First-principles data

| formula | space group | case | method | result | experimental value |
|---|---|---|---|---|---|
| AlBN2 | R3m | (11-20) surface, 4.3 Å film | GGA-PBEsol | CBM depth below vacuum 4.0 eV | - |
| Cd4Se3Te | P3m1 | P replacing Se (site 1 of 3), 1-in-12 doping, with +2.4% equibiaxial strain parallel to (0001) | GGA-PBE | calculated largest spacing between adjacent energy levels near the Fermi level 0.330 eV; calculated E_LUMO − E_HOMO 0.000 eV | - |
| ceria (CeO2) | Fm-3m | - | GGA-PBE | calculated bandgap energy 2.0 eV | band gap = 3.23 eV (fluorite, diffuse reflectance) |
| V3Ga | Cmmm | - | MACE-MPA-0 (machine-learned potential) | enthalpy of formation -0.1 eV atom⁻¹ | - |
| TiMoN2 | P-3m1 | (10-10) surface, 4.9 Å film | DFT-LDA | DOS within ~0.2 eV of E_F 0.529 states/eV per atom | - |
| PbSnSSe | R3m | (11-20) facet, 6.4 Å slab | GGA-PBE | specific surface energy 0.3 J m-2 | - |
| NbSeTe | P-3m1 | nanosheet, 1 layer thick | PBE+D3(BJ) | DOS within ~0.2 eV of E_F 1.035 states/eV per atom | - |
| LuSH | P4/nmm | neutral H vacancy, 24-atom cell, from the pure elements | GGA-PBE | E_f 1.1 eV | - |